Computed values

monoclinic VBiSe4 [P2_1/m, No. 11], starting from the P21 structure; PBE+D3(BJ); volume per atom 30 Å³/atom
Ge2SbScSe5, ultrathin sheet, +2% equibiaxial in-plane strain; r²SCAN (remark: doubtful); valence band maximum below the vacuum level 5.2 eV
AlB5N3As3 [C2]; PBE+D3(BJ); hole effective mass m_h* harmonically averaged over directions 0.469 m_e
orthorhombic Zr2Pb2Se3Te3 [Amm2, No. 38]; GGA-PBE (remark: doubtful: the k-mesh, or the interpolation on it, may be too coarse); density of electronic states g(E) within roughly 0.2 eV on either side of the Fermi level 0.209 states/eV per atom
L12 FePd3 [Pm-3m]; GGA-PBEsol; net magnetic moment μ 1.1 μB/atom [measured: saturation moment per atom = 1.147 μB (experimental moment per unit cell)]
orthorhombic TiHfGe2 [Pmma, No. 51], (001) in-plane biaxial strain of +0.75%; LAK; density of electronic states g(E) within roughly 0.2 eV on either side of the Fermi level 0.448 states/eV per atom
monoclinic Ti4CN3 [C2/m, No. 12]; r²SCAN; density of electronic states g(E) within roughly 0.2 eV on either side of the Fermi level 0.366 states/eV per atom
Ti5CN4 [Immm]; GGA-PBE; lattice parameter along the a axis 3.015 Å; b lattice parameter 4.261 Å; lattice parameter c 15.10 Å; calculated density 5.261 g/cc; average nearest-neighbor distance ⟨d_NN⟩ 2.125 Å; minimum distance from N to its nearest neighbors 2.124 Å
trigonal GaInN2 [P3m1, No. 156], uniaxial [1-100] strain of +1.2%; GGA-PBE; volume per atom 14 Å³/atom
BaFeCrF7 [C2/c]; r²SCAN; largest atomic spin magnetic moment 3.690 μ_B
CrCo3Ge2O8 [Imma]; PBE+U; formation enthalpy -1.7 eV per atom
La5Pb3 [P63/mcm]; GGA-PBE; volume per atom 36 Å³/atom
rhombohedral NiCoSi4 [R-3m, No. 166], uniaxial [11-20] strain of +1%; MACE-MPA-0 (machine-learned potential); strain energy 0.749 meV/atom; axial stress under uniaxial loading (tensile positive) 1.808 GPa
orthorhombic Sn2SbVO6 [Pmm2, No. 25], keeping the Sn2SbNbO6 lattice; DFT-LDA; net magnetic moment μ 0.1 μB/atom
cubic silver (Ag) [Fm-3m, No. 225]; GFN1-xTB (tight binding); volume per atom 19 Å³/atom [measured: volume = 17.06 Å³/atom (diffraction)]
hexagonal magnesium sulfide (MgS) [P6_3mc, No. 186], uniaxial ε_[1-100] = -1.5%, ε_⊥ = 0; r²SCAN; theoretical energy band gap 4.1 eV